PBEsol predicts that rhombohedral Cd1 O6 Zn5 (R3, no. 146) has a calculated Eg of 0.40 eV. TPSS gives tetragonal Co2 Fe2 Ni1 Pt1 (P4/mmm, no. 123) a calculated Eg of 0.00 eV. HSE06@PBE predicts that 2H-AgAlO2 ((0001) in-plane biaxial strain of +1%) has a calculated Eg of 2.88 eV. Measurements on unstrained AgAlO2 (orthorhombic β, Pna21) find a band gap of 2.95 eV. HSE06@PBE predicts that rhombohedral ordered Ga0.5Al0.5N (R3m, no. 160) (+3% (0001) biaxial strain, out-of-plane dimension fixed) has a calculated Eg of 3.32 eV. GW (G0W0 from PBEsol) gives Al2PAs (P3m1) (at 1 GPa) a calculated Eg of 2.25 eV. LAK predicts that FeTi2S3Se (Cm) has a calculated Eg of 0.00 eV. HSE06@PBE gives β-NaFeO2-type MgSiN2 a calculated Eg of 5.51 eV. In the lab, it shows a band gap of 5.6 eV (X-ray emission and absorption). HSE06 predicts that orthorhombic ordered Zr0.25Ti0.75O2 (Immm, no. 71) ((001) in-plane biaxial strain of +2%) has a calculated Eg of 3.30 eV. PBE predicts that tetragonal B2 Cr1 Zr2 (P4/mbm, no. 127) ((001) in-plane biaxial strain of +3%) (remark: not the ground state) has a calculated Eg of 0.00 eV. HSE06@PBE predicts that high-temperature clinoenstatite (MgSiO3) (+1% (010) biaxial strain, out-of-plane dimension fixed) has a calculated Eg of 6.30 eV. As measured, unstrained MgSiO3 (enstatite, Pbca) has a band gap of 8.8 eV (300 K, normal-incidence specular reflectance). HSE06 gives a freestanding sheet of Sb1 Sc1 Te3 a calculated Eg of 0.75 eV. LDA gives orthorhombic Al6 As3 P1 Sb2 (Pmm2, no. 25) a calculated Eg of 0.75 eV. HSE06@PBE gives PbZrO3 (Cmcm) a calculated Eg of 3.08 eV. PBE predicts that orthorhombic Nb2 W3 (Fmmm, no. 69) ((001) in-plane biaxial strain of +3%) has a calculated Eg of 0.00 eV. SCAN gives cubic ZrO2 (Fm-3m) a calculated Eg of 3.92 eV. In the lab, ZrO2 (Fm-3m) shows a band gap of 5.8 eV (cubic fluorite, indirect). PBEsol predicts that rhombohedral Li1 Na1 Nb1 O6 Ta1 (R3, no. 146) ((0001) in-plane biaxial strain of -0.75%) has a calculated Eg of 3.13 eV. PBEsol predicts that TiTaSiGe (Pmm2) (-0.8% biaxial strain in the (010) plane) has a calculated Eg of 0.00 eV. MS2 predicts that a freestanding sheet of ordered InSe0.5S0.5 has a calculated Eg of 2.15 eV. revPBE predicts that orthorhombic Co1 Fe1 Ni2 (Pmmm, no. 47) ((001) in-plane biaxial strain of -1%) has a calculated Eg of 0.00 eV. AM05 predicts that trigonal ordered HgS0.5Te0.5 (P3m1, no. 156) has a calculated Eg of 0.00 eV. HSE06 predicts that cubic C1 Lu1 Rh3 (Pm-3m, no. 221) has a calculated Eg of 0.00 eV. HSE06@PBE predicts that monoclinic Pt1 Se8 Sn3 (C2/m, no. 12) has a calculated Eg of 0.88 eV. PBE0@PBE predicts that In3Al5N8 (P3m1) (+4.5% uniaxial strain along [0001], other dimensions held) has a calculated Eg of 1.80 eV. PBE predicts that In2CTe (R3m) (-1% biaxial strain in the (0001) plane) has a calculated Eg of 0.00 eV. LDA predicts that rhombohedral Al2 O6 Si1 Sn1 (R3, no. 146) (in the SnAl2GeO6 lattice) has a calculated Eg of 2.06 eV. LDA gives trigonal ordered Ga0.75Al0.25N (P3m1, no. 156) a calculated Eg of 2.49 eV. As measured, Ga0.75Al0.25N (alloy) has an optical gap of 4.2 eV (film, nanostructure, 10 K, approximate absorption edge, waveguide layer in GaN quantum dot heterostructure, photoluminescence excitation). PBE gives hexagonal Co9 Mg5 P7 (P-6, no. 174) (-2% axial strain in the [0001] direction) (remark: doubtful: the cell isn't fully relaxed) a calculated Eg of 0.00 eV. r²SCAN+SOC gives orthorhombic Mo2 Nb1 Ta2 W1 (Cmm2, no. 35) ((100) in-plane biaxial strain of +1%) a calculated Eg of 0.00 eV. HSE06 gives orthorhombic Ge2 O6 Sn1 (C222, no. 21) a calculated Eg of 4.39 eV. r2SCAN gives orthorhombic C3 Nb2 Ta1 (Amm2, no. 38) (in the TaNb2N3 lattice) a calculated Eg of 0.00 eV. LDA gives merenskyite (PdTe2) ((0001) in-plane biaxial strain of -2%) a calculated Eg of 0.00 eV. When unstrained PdTe2 (P-3m1) is measured, the band gap is 0 eV (a metal, no gap). BLYP predicts that monoclinic O5 W1 Zr1 (Pm, no. 6) ((001) in-plane biaxial strain of +1%) has a calculated Eg of 0.82 eV.